Computed values

Q: What does r²SCAN give for MnCo4In11 (P2/m)?
A: The shear modulus G is 47 GPa and the elastic modulus is 117 GPa.

Q: What does r2SCAN+rVV10 give for Sn₂TaSe₂ (Fmm2)?
A: The atomic volume is 24 Å³ per atom.

Q: What does HSE06+D3 give for BaCd₂As₂ (I4/mmm)?
A: The theoretical band-gap energy is 0.2 eV.
Measurements on BaCd2As2 (P-3m1) find a band gap of 0.73 eV (powder, photoluminescence).

Q: What does r2SCAN+U give for delafossite AgCoO2 (R-3m) (temperature: 300)?
A: The largest eigenvalue of κ_lat (r2SCAN+U, phonon BTE, T = 300 K) is 97.71 W m-1 K-1, the orientation-averaged κ_ph at room temperature with all elements monoisotopic (Boltzmann transport, r2SCAN with a Hubbard U correction) is 80.41 W m-1 K-1, the Γ_4ph/Γ_total of heat-carrying phonons at room temperature (r2SCAN+U, BTE) is 9.9 %, the phonon mean free path at 50% cumulative lattice thermal conductivity at room temperature (BTE, r2SCAN+U) is 101.6 nm, the r2SCAN+U phonon thermal conductivity in the a direction at room temperature from Boltzmann transport theory is 97.71 W m-1 K-1 and the lattice thermal conductivity along the b axis at room temperature (BTE, r2SCAN+U) is 97.71 W m-1 K-1.

Q: What does HSE06 give for zinc-blende GeC?
A: The theoretical min. direct gap is 4.59 eV and the ρ_calc is 5.93 g/cm3.

Task: estimate the r2SCAN+U result for Mn2PtO6 (P42/mnm).
Answer: largest atomic magnetic moment 2.53 μB, magnetic polarization J 0.00 T and energy by which FM order is favored over the best competing order -40 meV per magnetic atom

Q: What does r²SCAN give for TaNb₅InSb (Pmm2) (elements: Nb and Ta)?
A: The ΔE for the lowest-energy Nb↔Ta site swap is -0.01 eV.

Task: estimate the r²SCAN result for WC-type ZrS (P-6m2).
Answer: T_vis (daylight, 10 nm thick film) 25 %, −ε′/ε″ (633 nm) 0.00, power reflection coefficient at 633 nm 50 %, difference in reflectivity between polarization directions at a wavelength of 633 nm 9 points, average interband ε_2 from 800 to 2500 nm 15.1 and mean absorption cross section per unit volume of a small sphere in water at wavelengths from 700 to 1350 nm 2.9 μm² per μm³

Q: What does LDA give for Lu₄NiN₃ (P4mm)?
A: The E_form is -1.7 eV/atom.

Task: estimate the HSE06 result for Y₂Ge₂O₇ (C2/m).
Answer: theoretical band-gap energy 5.9 eV

Task: estimate the vdW-DF-cx result for Sb₄AsTe₄ (P-3m1).
Answer: atomic volume 30 Å³ per atom

Task: estimate the r²SCAN result for Ta5Sn2Ge (I4/mcm).
Answer: E_form -0.1 eV/atom